First-principles data

V2PdPt3 in Pmm2 was studied in r2SCAN, where its maximum local spin magnetic moment μ_spin within a sphere equals 1.22 μ_B.
In the lab, CdSiAs2 (I-42d) shows a band gap of 1.55 eV. Within r2SCAN, chalcopyrite CdSiAs2 is found to have a r2SCAN band gap without spin-orbit coupling of 1.09 eV.
Within r2SCAN, KSrB5O9 in P21/c is found to have a modulus of the strontium nuclear quadrupole coupling e²Qq/h of 44.7 MHz and a highest Sr NQR frequency of 7.14 MHz.
Ba2Ga(OH)7 in C2/c was studied in r²SCAN shifted to the HSE06 gap, where its absorption threshold for vertical transitions at α = 1 μm⁻¹ equals 5.98 eV, its calculated energy difference ΔE (absorption onset minus band gap) equals 0.13 eV, its absorption threshold for vertical transitions at α = 10 μm⁻¹ equals 6.86 eV, its direct absorption coefficient at 589 nm equals 0.00 per μm and its theoretical maximum power conversion efficiency of a 0.5 μm thick solar cell from direct absorption equals 0.0 %.
Within r2SCAN, chalcopyrite ZnSnP2 in I-42d is found to have an elastic stiffness C11 of 112 GPa, an elastic stiffness C12 of 54.0 GPa, an elastic stiffness C13 of 54.1 GPa, an elastic stiffness C33 of 114 GPa, an elastic stiffness C44 of 57.1 GPa and an elastic stiffness C66 of 56.8 GPa.
La2GaSb in Cmcm was studied in r²SCAN+rVV10, where its average interband ε₂ between 800 and 2500 nm equals 13.
Within r²SCAN+rVV10, CsHgTaCl6 in P312 is found to have a hole effective mass in the ab plane of 13 m_e and a hole effective mass along c of 17 m_e.
Within r²SCAN+U, CoPtRuO6 in P-31c is found to have a density of states at the Fermi energy of 0.48 per eV per atom.